Simulation summary

compound; space group; system; theory; remark; result; lab value
CsCl-type cesium auride; -; -; r2SCAN0; -; lattice constant a 4.307 Å; a = 4.263 Å (CsCl type)
monoclinic potassium triborate; P2_1/c, #14; -; BLYP; -; energy of formation -2.53 eV per atom; K2B6O10 (phase not stated): formation enthalpy = -1107.4 kcal/mol (polycrystal, 298 K, solution calorimetry)
perovskite potassium copper fluoride; I4/mcm, #140; -; r2SCAN+D3; -; volume 13.1 Å³ per atom; volume = 13.49 Å³/atom (diffraction)
kyawthuite (bismuth antimonate); -; -; r2SCAN+rVV10; without LO-TO splitting; top optical phonon 776 cm⁻¹; highest zone-centre phonon = 783 cm⁻¹ (powder, Raman)
cubic europium hexaboride; Pm-3m, #221; -; rev-vdW-DF2; -; "elastic constant C33 445 GPa; elastic constant C44 64.7 GPa; elastic constant C66 64.7 GPa"; C44 = 60 GPa (single crystal, 200 K, ultrasonic)
orthorhombic Li2 Mo2 O11 Se2; Pmn2_1, #31; on the r2SCAN structure; r2SCANh; -; computed band gap 3.46 eV; -
cubic molybdenum antimonide; Im-3m, #229; -; rVV10; -; spin moment of Mo 0.00 μB; -
hexagonal Pb3 Y5; P6_3/mcm, #193; -; r2SCAN+D4; -; "lattice constant a 9.011 Å; lattice constant c 6.638 Å"; -
chromium germanium carbide MAX phase; -; -; r²SCAN; -; spin moment of Cr 1.96 μB; -
scheelite-type barium tungstate; I4_1/a, #88; -; rev-vdW-DF2; -; volume 16.8 Å³ per atom; -
B1 rubidium fluoride; -; -; B3LYP; -; TO phonon at Γ 138 cm⁻¹; zone-centre TO phonon = 163 cm⁻¹ (low temperature)
monoclinic Cs2 Hg3 I8; Cm, #8; -; B3LYP; it relaxed far from the starting structure; computed band gap 3.10 eV; -
magnetite (iron(II,III) oxide); Fd-3m, #227; -; r2SCAN+rVV10; the same as without the splitting, since it is a metal in r²SCAN+rVV10; highest phonon at Γ with LO-TO splitting 669 cm⁻¹; -
tetragonal silver gallium sulfide; -; -; PBE0; -; volume 21.7 Å³ per atom; volume = 21.30 Å³/atom (diffraction)
antifluorite potassium sulfide; -; -; LDA; -; volume 30.9 Å³ per atom; volume = 33.65 Å³/atom (diffraction)
1T-titanium disulfide; -; -; B3LYP; it relaxed far from the starting structure; computed band gap 1.33 eV; band gap = 0.3 eV (CdI2 type, single crystal)
rock-salt zirconium carbide; Fm-3m, #225; -; optB86b-vdW; -; volume 12.9 Å³ per atom; volume = 12.98 Å³/atom (298 K, diffraction)
triclinic copper tungstate; -; -; PBE0; -; energy of formation -1.67 eV per atom; formation enthalpy = -1105 kJ/mol (298 K)
dolomite calcium magnesium carbonate; R-3, #148; -; r²SCAN; -; computed band gap 5.84 eV; -
tetragonal CsAuCl3 perovskite; I4/mmm, #139; -; rVV10; -; energy of formation -1.25 eV per atom; -
tetragonal Br2 Cu1 O2 Sr2; I4/mmm, #139; on the r2SCAN+rVV10 structure; r2SCAN+rVV10 with independent particles and HSE06's gap, at 589 nm; -; "refractive index 2.10; birefringence 0.327"; -
wurtzite BeO; P63mc; -; revTPSS; without LO-TO splitting; top optical phonon 868 cm⁻¹; highest zone-centre phonon = 1097 cm⁻¹ (bromellite, Raman)
gamma-TiAl; P4/mmm; -; BEEF-vdW; -; net moment 0.00 μB per atom; -
CaTi2O4-type magnesium chromite; -; -; SCAN; -; "lattice constant a 2.836 Å; lattice constant b 9.462 Å; lattice constant c 9.657 Å"; a = 2.851, b = 9.489, c = 9.679 Å (powder, X-ray diffraction, on the paper's own axes)